First-principles data

Calculations on KRb3Li4Te4 in Pmm2 with DFT-HSE06 yield a density of 3.620 g/cm³ and a mean distance to the nearest neighbour of 3.106 Å.
With HSEsol, we obtain for GeC in P63/mmc a calculated smallest direct gap of 1.133 eV.
With DFT (LDA), we obtain for A15 V3Ir (under +1.5% shear between [110] and [001]) (remark: doubtful) a density of states within about 0.2 eV of the Fermi level of 0.715 states/eV per atom.
With vdW-DF3-opt2, we obtain for Ba3Mg2Cu2Sb4 in P-3m1, no. 164 a volume of 30.0 Å³/atom.
With WC, we obtain for Fe2Ir3 in C2/m, no. 12 (parallel spins) a density of states within about 0.4 eV of the Fermi level of 1.105 states/eV per atom, a spin polarisation near the Fermi level of -0.49 % and a largest spin moment on one atom of 2.422 μB.
With MACE-MPA-0 (machine-learned potential), we obtain for Sc2FeGa4Sn2 in I4/mmm, no. 139 (-0.75% (001) biaxial strain) a volume of 19.1 Å³/atom.
Calculations on Fe2Rh8Zn2SnPb3 in I4/mmm (+0.8% uniaxial strain along [001]) with DFT-PBEsol yield a net magnetic moment of 0.49 μB/atom.
With DFT-HSE06, we obtain for Sc2CuAgO4 in C2/m, no. 12 (at 1.5 GPa) a calculated smallest direct gap of 3.812 eV.
With TM, we obtain for Co2Cu4Al in C2/m a density of states within about 0.2 eV of the Fermi level of 0.652 states/eV per atom, a spin polarisation near the Fermi level of -34.47 % and a largest spin moment on one atom of 1.135 μB.
With optPBE-vdW, we obtain for Ag2HgGeSOTe2 in P1, no. 1 (-0.5% (001) biaxial strain) a volume of 25.0 Å³/atom.
Calculations on TiMo in Pmmn with MS1 yield a density of states within about 0.2 eV of the Fermi level of 0.914 states/eV per atom.
Calculations on CsCl-type lithium bromide with WC yield a calculated band gap of 3.05 eV. Experimentally, LiBr (Fm-3m) has a band gap of 7.6 eV.
With DFT-HSE06, we obtain for cesium hexafluorobromate (CsBrF6) in R-3m, no. 166 a calculated smallest direct gap of 5.196 eV.
Calculations on ScBiS3 in P-1, no. 2 (P-1-ordered, unlike-pair fraction 75%) with SOGGA11-X (remark: doubtful: it includes the strain energy of another functional's geometry) yield an energy relative to the P21/m order of 70.65 meV/atom.
Calculations on Rh2Mg3 in P-3m1, no. 164 with optPBE-vdW yield a density of states within about 0.2 eV of the Fermi level of 0.370 states/eV per atom.
Calculations on MnAgCuAl in F-43m, no. 216 (+2% (001) biaxial strain, out-of-plane dimension fixed) with DFT-PBEsol yield a mean distance to the nearest neighbour of 2.670 Å, a shortest distance from Ag to its first shell of neighbours of 2.670 Å and a longest distance from Ag to its first shell of neighbours of 2.670 Å.
Calculations on SrRu2Sn2 in I4/mmm, no. 139 with DFT-PBEsol yield a bulk modulus of 88 GPa.
Calculations on Ba2MgHgO4 in P2/m with DFT-PBEsol yield a formation energy of -1.93 eV/atom.
With DFT-HSE06, we obtain for La4BiSbSe2 in P2/m, no. 10 a volume of 31.8 Å³/atom.
With DFT (LDA), we obtain for BaAu2 in P6/mmm, no. 191 a density of states within about 0.2 eV of the Fermi level of 0.323 states/eV per atom, a shear modulus (Hill average) of 19.59 GPa, a Young's modulus (Hill average) of 52.96 GPa, an elastic constant C11 of 116.0 GPa, an elastic constant C12 of 84.83 GPa and an elastic constant C13 of 40.31 GPa.
Calculations on BeZn6Te7 in R3, no. 146 with DFT-PBEsol yield a bulk modulus of 52 GPa.
With DFT-PBEsol, we obtain for Tl3SbBr6 in Fm-3m, no. 225 (remark: without LO-TO splitting) a highest zone-center phonon frequency of 171 cm-1.
Calculations on Cd2TaN3 in C2/m, no. 12 (uniaxial [100] strain of +0.8%) with DFT-r2SCAN yield a volume of 12.6 Å³/atom.
With DFT-r2SCAN, we obtain for TiAlV2Pd12 in I4/mmm a calculated band gap of 0.00 eV.
Calculations on Na2CdSnCl6 in R3, no. 146 with DFT-r2SCAN yield an elastic constant C33 of 40.22 GPa, an elastic constant C44 of 12.75 GPa, a Poisson's ratio (Hill average) of 0.351, a longitudinal speed of sound in a polycrystal of 3.719 km/s, a transverse speed of sound in a polycrystal of 1.784 km/s and an elastic Debye temperature of 201.2 K.
With DFT-PBEsol, we obtain for Ti2Cd in P63/mmc, no. 194 a volume of 17.8 Å³/atom. Experiment gives Ti2Cd (I4/mmm) a volume of 18.36 Å³/atom (diffraction).
With DFT-r2SCAN, we obtain for Ba2TlNbO6 in C2/m, no. 12 a formation energy of -2.65 eV/atom.
Calculations on Ag10Au2In3Sn in Pmmm with BEEF-vdW yield a calculated band gap of 0.00 eV.
With BEEF-vdW, we obtain for MnSnS4 in P2/m, no. 10 (ferromagnetic (100) planes stacked antiferromagnetically) a density of states within about 0.4 eV of the Fermi level of 0.190 states/eV per atom and a largest spin moment on one atom of 2.987 μB.
With HLE16, we obtain for MgHg2STe2 in Cm, no. 8 (at 1 GPa) a calculated band gap of 0.93 eV.
With DFT-PBEsol, we obtain for Cu3In2Sb in Amm2, no. 38 a density of states within about 0.2 eV of the Fermi level of 0.342 states/eV per atom.
Calculations on cubic aluminum antimonide with B3LYP yield a calculated band gap of 2.40 eV. As measured, AlSb (F-43m) has a band gap of 1.6 eV.